Computed values

cubic perovskite PbSnO3 (space group Pm-3m) by DFT (r2SCAN) (remark: doubtful) → directionally averaged hole effective mass (harmonic mean) 1.427 m₀
Ca3Cu2O4Cl2 (space group #139), uniaxially strained by +2.4% along [001] by PET-OMat-S (machine-learned potential) → total energy per atom referenced to zero strain 0.765 meV atom⁻¹, σ (uniaxial, tension positive) 0.658 GPa
SnGeBi2Te5 (space group #1) by DFT (PBE) → volume 35.4 Å^3/atom
Ta3S5Te, free-standing 2D crystal by DFT (PBE) → a 3.375 Å, cell length b 18.23 Å, mean nearest-neighbour (NN) spacing 2.478 Å, thickness t measured between outermost atomic centres 3.504 Å, shortest Ta nearest-neighbour distance 2.378 Å, distance from Ta to its farthest first-shell neighbor 2.574 Å
rocksalt ZnO (space group #225) by DFT (LDA) → volume 9.4 Å^3/atom [experimental value: ZnO (P63mc): volume = 11.90 Å³/atom (293 K, diffraction)]
PtAgCuAl (space group #216) by EAM (force field) (remark: without LO-TO splitting) → top zone-centre optical mode 220 cm^-1
PbC3 (space group #115) by BLYP → density of electronic states g(E) within roughly 0.2 eV on either side of the Fermi level 0.390 states/eV per atom, average Fermi velocity 6.233 10⁵ m/s
LaAuAl3 (space group I4mm) by DFT (PBE) → a 4.383 Å, unit-cell parameter c 10.97 Å, crystal density 6.565 g cm⁻³, mean nearest-neighbour (NN) spacing 2.690 Å [experimental value: a = 4.366 Å (295 K)]